First-principles data

Compound; Space group; System; Functional; Remark; Result; experiment
CrMnFe14Co6Al2; Pmm2; -; DFT (r2SCAN); -; computed energy gap 0.00 eV; -
double perovskite strontium yttrium tantalate; -; -; hybrid DFT (HSE06); -; "computed minimum direct band gap 5.53 eV; computed band gap including spin-orbit coupling 5.46 eV"; band gap = 4.7 eV (powder, diffuse reflectance)
Mn2AsTe; P-6m2; -; DFT (r2SCAN); -; magnetization M 0.00 μB per atom; -
Y15Ge32; P321; -; DFT (r2SCAN); -; K0 76 GPa; -
BaAcAgTe3; Pnma; -; r²SCAN+rVV10; -; K0 34 GPa; -
InGa2S4; Imm2; -; r²SCAN+rVV10; -; ΔHf -0.76 eV per atom; -
Be2TeSe; I-42d; -; r²SCAN+rVV10; -; K0 70 GPa; -
LiHgCdInS4; P-1; -; HSE06+D3; -; volume 22.5 Å3/atom; -
molybdenum(III) oxide; Pbca; (100) face, on: cation; r²SCAN+U; -; "adsorption energy of CO at a cation site -1.18 eV; adsorption energy of H2O at a cation site -1.30 eV; adsorption energy difference (CO minus H2O) at a metal or metalloid cation site 0.12 eV"; -
hexagonal PtPb; -; (10-10) face; DFT (r2SCAN); -; work function Φ 4.10 eV; -
Y2MgTe4; Pnma; (001) face; r²SCAN+rVV10; perhaps lowered by a distortion; surface formation energy 0.59 J/m^2; -
La2IrTa3O12; P-1; (1-10) face; DFT (r2SCAN); -; surface formation energy 1.04 J/m^2; -
Ba3CaLa2Fe6O16; P4mm; -; r²SCAN+U; -; "volumetric mass density 6.00 g/cm^3; formation energy ΔEcp relative to the most competing phases 17 meV/atom"; -
actinium oxide; P-3m1; (01-11) face; DFT (r2SCAN); -; valence band maximum below the vacuum level 4.63 eV; -
MgZnSe2; Pmc2_1; -; DFT (r2SCAN); -; "shear modulus of elasticity 22 GPa; Young's modulus of elasticity 58 GPa"; -
LiPtRhO4; P2/m; -; DFT (r2SCAN); -; "volumetric mass density 7.58 g/cm^3; formation energy ΔEcp relative to the most competing phases 106 meV/atom; E_coh per atom 4.47 eV per atom"; -
CuW6N9; P-62m; -; DFT (r2SCAN); -; "volumetric mass density 11.17 g/cm^3; formation energy ΔEcp relative to the most competing phases 266 meV/atom; E_coh per atom 6.19 eV per atom; DOS at the Fermi level 0.38 per eV per atom"; -
LaAlN2; I-42d; -; hybrid DFT (HSE06); -; ΔHf -1.27 eV per atom; -
Ti2InN; P-3m1; -; DFT (r2SCAN); -; ΔHf -1.17 eV per atom; -
AgCuAl2Te4; I-4; -; DFT (r2SCAN); -; "shear modulus of elasticity 22 GPa; Young's modulus of elasticity 57 GPa"; -
CaSc2Pt3; P4/mmm; -; DFT (r2SCAN); -; "volumetric mass density 10.52 g/cm^3; formation energy ΔEcp relative to the most competing phases -3 meV/atom; E_coh per atom 5.75 eV per atom; DOS at the Fermi level 0.50 per eV per atom"; -
Cd2I3; P-3m1; -; r²SCAN+rVV10; -; K0 18 GPa; -
MoSb2Te; P-1; -; DFT (r2SCAN); -; volume 27.1 Å3/atom; -
MnP-type iridium monosilicide; Pnma; -; DFT (r2SCAN); -; "shear modulus of elasticity 96 GPa; Young's modulus of elasticity 252 GPa"; -